Calculated properties

Crystal & Space group & System & Method & Result & experiment \\
\hline
NaVSe$_2$ & No. 166 & - & r²SCAN & E$_{form}$ -1.14 eV per atom & - \\
Li$_2$Y$_2$CdTe$_5$ & No. 156 & - & DD-r2SCANH with spin-orbit coupling & offset of the lowest direct gap above the band gap computed with DD-r²SCANH 0.95 eV & - \\
Li$_2$Pd$_2$PtS$_4$ & No. 12 & - & r2SCAN+rVV10 & E$_{form}$ -0.76 eV per atom & - \\
ScIr$_3$H & No. 221 & - & PBE & theoretical density 16.21 g/cc; energy relative to competing phases 37 meV atom⁻¹; cohesive energy 6.12 eV per atom; electronic DOS g(E$_F$) 0.66 per eV per atom & - \\
ThCr2Si2-type TlCo$_2$S$_2$ & - & - & r²SCAN & magnetic moment 0.00 μB/atom & net moment = 0.328 μB/atom (from the saturation magnetisation) \\
La$_6$Pt$_3$Cd$_2$As$_7$ & No. 160 & spin polarisation off & r²SCAN & E$_{form}$ -1.37 eV per atom & - \\
half-Heusler CrNiSb & - & - & PBE & largest local moment 2.90 Bohr magnetons; volume magnetization μ$_{0M}$ 0.70 T; Fermi-level spin polarization magnitude 81 %; energy of the lowest non-ferromagnetic order relative to the ferromagnetic state 133 meV per magnetic atom & - \\
Rb$_2$NaRhBr$_6$ & No. 164 & - & r2SCAN+rVV10 & theoretical density 4.11 g/cc; energy relative to competing phases 14 meV atom⁻¹; cohesive energy 3.14 eV per atom & - \\